Formula	Space group	System	Theory	Remark	Result	observed
Al4NP2As	Cm	-	PBEsol	-	arithmetic mean of the Voigt and Reuss shear moduli 50.00 GPa; Young's modulus (Voigt–Reuss–Hill average) 127.9 GPa; νH 0.279; theoretical Vickers hardness (Hv, empirical model) 7.549 GPa; polycrystalline longitudinal elastic wave velocity vl 7.370 km s⁻¹	-
Sr2CuN2	I4/mmm	-	PBEsol	-	bulk elastic modulus 77 GPa	-
ordered InAs0.4Sb0.6	R3m	(11-20) biaxial strain, ε = -0.75%	r2SCAN+D4	-	elastic strain energy 1.011 meV/atom; half-trace of the in-plane stress tensor (compression negative) -0.700 GPa	-
ordered HgSe0.8Te0.2	R3m	uniaxial strain ε = -1.2% along [0001]	r²SCAN	-	lowest zone-center optical phonon frequency (negative if imaginary) 14.46 cm-1	-
LaCoNiP2 (lanthanum cobalt nickel phosphide)	I-4m2	-	HSE12	doubtful: it relaxed to a cell whose proportions differ from the given one's by over 8%	V/N 16.0 Å³ per atom	-
NiO (nickel oxide)	P42/mmc	-	r²SCAN	-	bulk elastic modulus 215 GPa	NiO (bunsenite, Fm-3m): bulk modulus 205 GPa (single crystal, 298 K, adiabatic)
BaCaFSb	P4/nmm	using the BaCaAsF cell parameters	PBEsol	without LO-TO splitting	highest-frequency Γ mode without LO–TO splitting 258 cm-1	-
Sn2Ge2S2TeSe	Pm	-	rev-vdW-DF2	-	V/N 25.4 Å³ per atom	-
ILi2O6Sc	R-3	pressure: 8 GPa	r²SCAN	-	lowest zone-center optical phonon frequency (negative if imaginary) 140.8 cm-1; average electronic part of the relative permittivity 3.715; orientationally averaged refractive index in the long-wavelength limit 1.927; optical anisotropy Δn (ne − no) 0.031	-
ScPdSi (scandium palladium silicide)	P-62m	-	MACE-MPA-0 (machine-learned potential)	-	lowest zone-center optical phonon frequency (negative if imaginary) 98.07 cm-1	-
ordered KMg0.5Cd0.5As	P-4m2	-	r2SCANh	-	computed Eg^dir 1.498 eV	-
BGa2In2N5	I-4m2	-	WC	-	V/N 11.7 Å³ per atom	-
BiKSSe	R3m	-	PBEsol	-	static dielectric constant 32.5	-
LaInS2 (lanthanum indium sulfide)	R-3m	-	r²SCAN	-	V/N 29.0 Å³ per atom	-
TiAuAl	P-6m2	-	r2SCAN+rVV10	-	ρ0λ within the basal plane 18.85 10⁻¹⁶ Ω m²; out-of-plane (c-axis) ρλ product 8.280 10⁻¹⁶ Ω m²	-
Mg2Cu3Zn3	Amm2	-	HSE06	doubtful: it includes the strain energy of another functional's geometry	E_form -0.06 eV per atom	-
AlBN2	P-4m2	(110) biaxial strain, ε = +0.75%	PBEsol	without LO-TO splitting	highest-frequency Γ mode without LO–TO splitting 933 cm-1	-
AgAuS2 (silver gold sulfide)	C2/m	uniaxial strain ε = +2% along [100]	PBEsol+D3	-	density of electronic states g(E) within roughly 0.2 eV on either side of the Fermi level 0.121 states/eV per atom	-
TiNbWRu intermetallic	Pmmm	-	PBEsol+DMFT	-	maximum PM-phase persistent d-shell moment 0.080 Bohr magnetons; largest equal-time local magnetic moment of any d shell 1.707 Bohr magnetons; effective mass enhancement 1.071	-
anatase HfO2	-	pressure: 3 GPa	r2SCAN0	-	computed Eg^dir 7.610 eV	HfO2 (monoclinic, P21/c) at ambient pressure: smallest direct gap 5.61 eV (powder, 300 K, diffuse reflectance)
RbLiWO4	I-4	-	PET-OMat-S (machine-learned potential)	-	bulk elastic modulus 19 GPa	-
CdZn3Hg2S5Se	Cm	-	PBEsol	-	V/N 22.5 Å³ per atom	-
Cs2LiInF6 (cesium lithium indium fluoride)	P-3m1	[11-20]–[0001] shear strain: +1.5%	r²SCAN	-	elastic strain energy 0.077 meV/atom; stress in shear 0.089 GPa	-
ScInW2O8 (scandium indium tungsten oxide)	P-3m1	-	v2-sregTM	doubtful	hole eff. mass (directional harmonic avg.) 3.203 mₑ	-